HSE06+D3(BJ) predicts that GeSbSe3 [R-3] (+0.5% uniaxial strain along [1-100]) has a mean atomic volume of 25.3 Å3/atom.
DFT (r2SCAN) predicts that In4PAs2Sb [R3m] has a mean atomic volume of 29.4 Å3/atom.
r2SCAN+SOC gives MoRuCu [I4mm] a mean atomic volume of 13.7 Å3/atom.
AM05 gives Nb2BaO6 [Pbam] a mean atomic volume of 13.8 Å3/atom. As measured, Nb2BaO6 (P21/c) has a volume of 13.86 Å³/atom (diffraction).
PET-OMat-S (machine-learned potential) predicts that Ga2Se2Te [I4_1md] has a mean atomic volume of 30.3 Å3/atom. When it is measured, the volume is 28.26 Å³/atom (diffraction).
r2SCAN-L predicts that Cu2SiS3 [Cmc2_1] (+1.5% biaxial strain in the (010) plane) has a mean atomic volume of 17.8 Å3/atom.
hybrid DFT (HSE06) gives ScNi5 [F-43m] (-0.8% biaxial strain in the (111) plane) a mean atomic volume of 12.0 Å3/atom. Measurements on unstrained ScNi5 (P6/mmm) find a volume of 12.34 Å³/atom (diffraction).
DFT (LDA) predicts that Bi2OS2 [P4/nmm] (+3% biaxial strain in the (110) plane) has a mean atomic volume of 22.2 Å3/atom.
PET-OMat-S (machine-learned potential) gives Ti4MoWAl6 [C2/m] a mean atomic volume of 15.8 Å3/atom.
PET-OMAD-S (machine-learned potential) gives SnAlW3Nb3 [R3] a mean atomic volume of 16.7 Å3/atom.
hybrid DFT (HSE06) predicts that GaNi2Y [R-3m] has a mean atomic volume of 16.5 Å3/atom.
GFN1-xTB (tight binding) gives ordered PbS0.25Se0.5Te0.25 [R3m] (at 3 GPa) a mean atomic volume of 25.5 Å3/atom.